{"compound": "LaAuCu2", "system": "thin film exposing the (11-20) face, ~9 Å thick, indexed on the ordered crystal's axes", "method": "r2SCAN", "calculated energy gap [eV]": 0.00}
{"compound": "Ni4Zn (110)", "space_group": "I4/m, tetragonal", "system": "slab thickness = 7.8 Å", "method": "PBEsol", "calculated energy gap [eV]": 0.00}
{"compound": "Ti3MoCo2Si3 (010)", "space_group": "Amm2, orthorhombic", "system": "slab thickness = 21.5 Å", "method": "HSE06", "calculated energy gap [eV]": 0.00}
{"compound": "tetragonal Fe2B (101)", "system": "slab thickness = 6.4 Å", "measured": "bulk Fe2B (I4/mcm): band gap 0 eV (a metal, no gap)", "method": "PBEsol", "calculated energy gap [eV]": 0.00}
{"compound": "high-temperature BaGeO3", "method": "HSE12", "calculated energy gap [eV]": 6.00}
{"compound": "BaMgAsH (11-20)", "space_group": "P3m1, trigonal", "system": "slab thickness = 9.0 Å", "method": "HSE06", "calculated energy gap [eV]": 2.42}
{"compound": "PbCl2", "system": "thin film exposing the (001) face, ca. 9 Å thick, outermost chlorine exchanged for bromine", "method": "PBEsol", "calculated energy gap [eV]": 3.07}
{"compound": "CsRbSb2S4 (100)", "space_group": "C2, monoclinic", "system": "slab thickness = 15.8 Å", "method": "HSE06", "calculated energy gap [eV]": 2.67}
{"compound": "CaLaNiCu (010)", "space_group": "Amm2, orthorhombic", "system": "slab thickness = 7.9 Å", "method": "HSEsol", "calculated energy gap [eV]": 0.00}
{"compound": "Hf3Al2", "space_group": "P42/mnm", "system": "(100) surface, 11.2 Å film", "method": "HSE06", "calculated energy gap [eV]": 0.00}
{"compound": "Nb2WMoC4 (11-20)", "space_group": "P3m1, trigonal", "system": "slab thickness = 4.4 Å", "method": "HSE06", "calculated energy gap [eV]": 0.00}
{"compound": "Mg4Sn3 (110)", "space_group": "Immm, orthorhombic", "system": "slab thickness = 7.9 Å", "method": "LDA", "calculated energy gap [eV]": 0.00}
{"compound": "BaEuTi2O5", "space_group": "I4mm, tetragonal", "method": "HSEsol", "calculated energy gap [eV]": 0.00}
{"compound": "Eu2O2S (10-11)", "space_group": "P-3m1, trigonal", "system": "slab thickness = 5.9 Å", "method": "HISS", "remark": "doubtful", "calculated energy gap [eV]": 1.01}
{"compound": "Be2SnSiSb4", "space_group": "I-4, tetragonal", "method": "PBEsol0", "calculated energy gap [eV]": 1.07}
{"compound": "Y2IrNi", "space_group": "P21/m, monoclinic", "method": "optPBE-vdW", "calculated energy gap [eV]": 0.00}
{"compound": "Ca5ZnIn4", "system": "thin film exposing the (110) face, ca. 8 Å thick, outermost indium exchanged for aluminum", "method": "HSE06", "calculated energy gap [eV]": 0.00}
{"compound": "SrTiSn3", "space_group": "P63/mmc, hexagonal", "method": "PBEsol", "calculated energy gap [eV]": 0.00}
{"compound": "BiSb5SeTe8", "space_group": "Cm, monoclinic", "system": "2D sheet, 1 ML", "method": "rVV10", "calculated energy gap [eV]": 0.64}
{"compound": "Pd5AuIn6", "space_group": "P2/m", "system": "(001) surface, 20.9 Å film", "method": "HSEsol", "calculated energy gap [eV]": 0.00}
{"compound": "Y4Ru4Ga", "space_group": "C2/m", "method": "PBEsol", "calculated energy gap [eV]": 0.00}
{"compound": "Zr2Pt2AlBi", "space_group": "I-42d, tetragonal", "method": "HSE06", "calculated energy gap [eV]": 1.29}
{"compound": "ZrIrCu (100)", "space_group": "Cmcm, orthorhombic", "system": "slab thickness = 8.4 Å", "method": "HSE06", "calculated energy gap [eV]": 0.00}
{"compound": "RhNiCu4", "space_group": "P4/mmm", "system": "(110) surface, 7.3 Å film", "method": "r2SCAN", "calculated energy gap [eV]": 0.00}
{"compound": "SnPtS3Se", "space_group": "Cm, monoclinic", "system": "2D sheet, 2-layer", "method": "HSE06+D3(BJ)", "calculated energy gap [eV]": 2.11}
{"compound": "BeCu2I4", "space_group": "I-42m", "system": "(101) surface, 21.0 Å film", "method": "HISS+SOC", "calculated energy gap [eV]": 4.08}
{"compound": "inverse perovskite Sr3SnO", "method": "PBE0", "calculated energy gap [eV]": 0.85}
{"compound": "ordered La2Br2.5Cl0.5", "space_group": "C2/m, monoclinic", "method": "r²SCAN-L", "calculated energy gap [eV]": 0.00}
{"compound": "Mg2Ga (0001)", "space_group": "P63/mmc, hexagonal", "system": "slab thickness = 14.4 Å", "method": "MS2", "calculated energy gap [eV]": 0.00}
{"compound": "K2NaNbO4 (100)", "space_group": "I-4, tetragonal", "system": "slab thickness = 5.7 Å", "method": "HSE12s", "calculated energy gap [eV]": 5.21}
{"compound": "rhombohedral CrCl3", "system": "2D sheet, 2-layer", "measured": "CrCl3 (2D monolayer of edge-sharing CrCl6 octahedra, R-3): band gap 2.68 eV (monolayer, film, 4.3 K, scanning tunnelling spectroscopy)", "method": "HSE06", "calculated energy gap [eV]": 3.71}
{"compound": "Co2Pt2Ni3", "space_group": "C2/m", "system": "(100) surface, 8.0 Å film", "method": "HSE12s", "calculated energy gap [eV]": 0.00}